DFT results

crystal & symmetry & system & functional & calculated lowest direct bandgap [eV] & experimental value \\
\hline
argutite (germania) & - & at 2.5 GPa & GW (G₀W₀@LDA) & 3.828 & GeO2 (rutile, P42/mnm) at ambient pressure: band gap = 4.6 eV (single crystal, spectroscopic ellipsometry) \\
gallium niobate (GaNbO4) & Cmmm, orthorhombic & +1.5% biaxial strain in the (001) plane, other dimensions held & GGA-PBE & 1.564 & - \\
HfZrN2F2 & P-4m2 & - & rVV10 & 3.533 & - \\
MoSeTe & P-3m1, trigonal & -3.6% biaxial strain in the (0001) plane & HSE06@PBE & 1.539 & - \\
LiOH & P4/nmm & -2.4% uniaxial strain along [110], other dimensions held & PBE+D3(BJ) & 4.414 & - \\
4H-silicon carbide & P63mc, hexagonal & started as P63mc & rev-vdW-DF2 & 3.438 & SiC (3C, F-43m): smallest direct gap = 6.0 eV (298 K) \\
lanthanum silver tin sulfide (La3AgSnS7) & P63, hexagonal & on the lattice of La3AgGeS7 & HSE06@PBE & 3.403 & - \\
HgPNI2 & Amm2, orthorhombic & - & HSE06@PBE & 2.125 & - \\